DFT results

At the SCAN level, hexagonal Fe6GaSn (P-6m2, no. 187) (FM state) (remark: doubtful: it includes the strain energy of another functional's geometry) shows a formation energy from the elements of -0.04 eV/atom.

According to PBEsol+D3, monoclinic BiSbTe3 (Cm, no. 8) (remark: doubtful: it includes the strain energy of another functional's geometry) has an energy relative to the ordered P2/m structure of 0.742 meV atom⁻¹.

At the PW91 level, trigonal Nb5MoC3B3 (P3m1, no. 156) shows a theoretical bandgap energy of 0.00 eV.

At the RPBE level, a sheet of NaSbSeTe (uniaxial strain of +1.2% parallel to the shortest primitive vector) shows an E_vac − E_VBM of 5.00 eV.

According to rSCAN, Zn4SiIBr3 (P-43m) has a theoretical bandgap energy of 0.00 eV.

At the PBE+U level, trigonal K3V3C2O12 (P31m, no. 157) shows a largest local magnetic moment (spin contribution) of 0.820 μB.

At the PBEsol level, monoclinic Nb5Ti3N8 (P2/m, no. 10) ([010] axis strained uniaxially by -2%) shows a V/N of 10.0 Å³/atom.

At the PBE level, orthorhombic LuSc2N3 (Immm, no. 71) ([001] axis strained uniaxially by +2.4%) shows a strain energy of 7.331 meV atom⁻¹ and a σ (uniaxial, tension positive) of 8.044 GPa.

Measurements on GeFe2O4 (spinel, Fd-3m) at ambient pressure find a = 8.411 Å (normal spinel) and a density of 5.55 g/cm³. At the PBE level, brunogeierite (GeFe2O4) (12 GPa) shows a cell parameter a of 8.285 Å, a ρ of 5.800 g/cm3, an average nearest-neighbor distance of 1.863 Å, a shortest center-to-vertex distance in the O coordination polyhedron of 1.775 Å, a largest O–ligand distance in the first coordination shell of 1.775 Å and a relative volume change of -5.854 %.

At the PBE level, rhombohedral Y2In3N5 (R-3m, no. 166) (using the Y2Sc3N5 cell parameters) shows a theoretical bandgap energy of 1.59 eV.

At the HSE06@PBE level, monoclinic SnGeSi2O8 (C2, no. 5) ((001) biaxial strain, ε = +1.5%) shows a theoretical bandgap energy of 5.15 eV.

When SrCu2Ga (R-3m) is measured, the volume is 20.96 Å³/atom (diffraction). At the PET-MAD-S 1.6 (machine-learned potential) level, rhombohedral SrCu2Ga (R-3m, no. 166) shows a V/N of 20.7 Å³/atom.

Experiment gives SiO2 (phase not stated) a band gap of 9.0 eV (indirect). At the PBE0@PBE level, orthorhombic SiO2 (Ima2, no. 46) shows a theoretical bandgap energy of 8.18 eV.

Experiment gives In0.5Ga1.5O3 (alloy, monoclinic beta-Ga2O3 type (dominant), C2/m) a band gap of 4.55 eV (film). According to r2SCAN+rVV10, monoclinic InGa3O6 (Cm, no. 8) has a theoretical bandgap energy of 1.87 eV.

According to r2SCAN+D3(BJ), WMo3S4Te4 (Pm) (+1% biaxial strain in the (001) plane) has a V/N of 21.9 Å³/atom.

According to LAK, trigonal TaSiC2 (P3m1, no. 156) (remark: doubtful: it includes the strain energy of another functional's geometry) has a formation energy from the elements of -0.06 eV/atom.

At the r2SCAN level, rhombohedral Hf3Zr3AlGe (R-3, no. 148) (using the Hf3Zr3AlSn cell parameters) shows an average nearest-neighbor distance of 2.841 Å and an average Ge-site bond length (12 nearest neighbors) of 3.106 Å.

At the MACE-MPA-0+D3(BJ) (machine-learned potential) level, orthorhombic CaPbZr2O6 (Amm2, no. 38) shows a formation energy from the elements of -3.03 eV/atom.

According to PBE+D3(BJ), CdCl2-type CdBr2 (R-3m, no. 166) has a G_VRH of 9.37 GPa, a Hill-averaged Young's modulus of 24.22 GPa, an elastic tensor component C11 of 48.11 GPa, an elastic tensor component C12 of 18.10 GPa and an elastic tensor component C13 of 9.40 GPa.

According to WC, α′-Ag3In (Pm-3m, no. 221) has an average DOS within approximately ±0.2 eV of the Fermi level of 0.291 states/eV per atom.

Measurements on TaS2 (hexagonal) find a density of 6.86 g/cm³ (298 K). According to PBE+D3(BJ), TaS2 (Pa-3) has a ρ of 7.456 g/cm3, an average nearest-neighbor distance of 2.468 Å, a cell parameter a of 6.021 Å and a shortest Ta nearest-neighbor distance of 2.468 Å.

According to PBE, monoclinic AgCuAl3 (Cm, no. 8) ([100] axis strained uniaxially by +2.4%) has an average DOS within approximately ±0.2 eV of the Fermi level of 0.329 states/eV per atom.

At the mBJ level, orthorhombic BaSrZr2O6 (Imm2, no. 44) shows an electron band mass of 0.78 m₀.

At the PET-OMat-S (machine-learned potential) level, tetragonal Cd3Mg3P4 (P-42m, no. 111) shows a formation energy from the elements of -0.18 eV/atom.